First-principles data

tetragonal PtNiSc₂Sb₂ in P4̄m2 by PBEsol -> average volume per atom 19.7 Å³/atom
cubic CdZnCaBa in F4̄3m, lattice fixed to that of BaCaZnIn by r²SCAN -> mean nearest-neighbour distance 3.458 Å, ⟨dNN⟩ (Cd site, 8-fold coordination) 3.458 Å
hexagonal LiCaP in P6₃/mmc by HSE06 -> lowest zone-center optical phonon frequency (negative if imaginary) 115.9 cm-1
InGa3O6 in R-3 by PBEsol -> calculated direct band gap 2.327 eV [measured: In0.5Ga1.5O3 (alloy, monoclinic beta-Ga2O3 type (dominant), C2/m): band gap = 4.55 eV (film)]
rhombohedral sodium lutetium sulfide (NaLuS₂) in R3̄m, +3% equibiaxial strain in (0001) by HSE06 -> calculated energy gap 3.44 eV
triclinic GaSnCsF₆ in P1, -1.2% uniaxial deformation along [001] by r²SCAN (remark: doubtful) -> lowest zone-center optical phonon frequency (negative if imaginary) 26.96 cm-1
orthorhombic Al₂PSbO₈ in Cmmm by PBEsol -> me* 0.33 m₀
K2CsOBr in P4/mmm by r²SCAN -> B0 20 GPa